* orthorhombic CsDyCdS3 (Cmcm): HSE (remark: 4f levels left out) computed least direct gap 3.81 eV, computed band gap with spin-orbit coupling 3.68 eV
* ZnScGaO4 (P2/m), no spin: r²SCAN computed least direct gap 3.16 eV
* trigonal LiInN (P-3m1): HSE computed least direct gap 1.57 eV
* half-Heusler yttrium platinum antimonide: r²SCAN+rVV10 computed least direct gap 0.55 eV [expt.: band gap = 0.16 eV (high-temperature resistivity)]
* hexagonal MoTe2 (molybdenum ditelluride) (P-62c): HSE computed least direct gap 1.49 eV [expt.: MoTe2 (P63/mmc): smallest direct gap = 1.03 eV (room-temperature photoluminescence)]
* orthorhombic ordered In0.5Al0.5N (Pna2_1): HSEsol computed least direct gap 2.87 eV, computed band gap with spin-orbit coupling 2.86 eV, density 5.67 g/cm³, energy above competing phases 11 meV/atom [expt.: In0.5Al0.5N (alloy, wurtzite, P63mc): optical gap = 2.56 eV (film, sputtered on sapphire, degenerate n-type 10^20-10^21 cm-3, Burstein-Moss shifted)]
* RbSi11P3 (P2/m): HSE computed least direct gap 1.21 eV
* cubic Li2MgCl4 (Fd-3m): r²SCAN computed least direct gap 6.19 eV
* Te3SO12 (P-1): HSE computed least direct gap 2.11 eV
* rhombohedral perovskite lanthanum cobaltite, spin-unpolarized: r²SCAN computed least direct gap 0.60 eV [expt.: LaCoO3 (R-3c): band gap = 0.3 eV]
* monoclinic K2ZrO3 (potassium zirconate) (C2/m): HSE computed least direct gap 5.80 eV, computed band gap with spin-orbit coupling 5.67 eV
* orthorhombic Li2Sr3CuAs3 (Cmcm): r²SCAN+rVV10 computed least direct gap 1.29 eV
* pyrochlore neodymium zirconate: HSE (remark: 4f levels left out) computed least direct gap 5.17 eV
* orthorhombic Cs2AuF (Pnma): HSE computed least direct gap 3.49 eV
* orthorhombic Sr3AsN (Pnma): HSE computed least direct gap 1.56 eV, computed band gap with spin-orbit coupling 1.55 eV
* orthorhombic CsAgHfTe3 (Cmcm): HSE computed least direct gap 0.36 eV, computed band gap with spin-orbit coupling 0.18 eV
* monoclinic LiP3H2 (Cc): HSE computed least direct gap 2.96 eV
* 2H-molybdenum disulfide: r²SCAN+rVV10 computed least direct gap 1.74 eV
* AgBe4VO7 (P63mc): HSE computed least direct gap 2.24 eV, computed band gap with spin-orbit coupling 2.17 eV
* ThAgPO (R-3m): r²SCAN computed least direct gap 1.40 eV
* rhombohedral Mg5S6 (R-3m): HSE computed least direct gap 2.99 eV, density 2.60 g/cm³, energy above competing phases 50 meV/atom
* HgCd4ZnTe2Se4 (P1): r²SCAN+rVV10 computed least direct gap 0.81 eV
* K2NiSnSe4 (I4/mcm): HSE computed least direct gap 2.34 eV, computed band gap with spin-orbit coupling 2.27 eV
* Os2Te3Se (P21): HSE computed least direct gap 0.57 eV, computed band gap with spin-orbit coupling 0.33 eV
* ζ-vanadium pentoxide: r²SCANh computed least direct gap 2.99 eV, density 3.49 g/cm³ [expt.: V2O5 (Pmmn): smallest direct gap = 2.3 eV (powder, diffuse reflectance), density = 3.4 g/cm³ (given as relative density)]
* Cu2HgIn2S5 (Cm): HSE computed least direct gap 0.80 eV, computed band gap with spin-orbit coupling 0.79 eV, density 5.32 g/cm³, energy above competing phases 10 meV/atom
* coesite (silica): HSE computed least direct gap 7.91 eV [expt.: SiO2 (P42/mnm): optical gap = 8.75 eV (single crystal, 290 K, optical absorption threshold)]
* triclinic Ag2CuPO4 (P1): HSE computed least direct gap 2.22 eV, computed band gap with spin-orbit coupling 1.60 eV
* monoclinic NH4TlGe2Cl6 (Pc): HSE computed least direct gap 3.66 eV
* monoclinic LiYGeS3 (P2_1/m): r²SCAN+rVV10 computed least direct gap 1.47 eV
* orthorhombic ZnBeS2 (Pna2_1): HSE computed least direct gap 4.70 eV, density 3.40 g/cm³, energy above competing phases 18 meV/atom
* monoclinic NbSbO5 (Cc): r²SCAN computed least direct gap 3.02 eV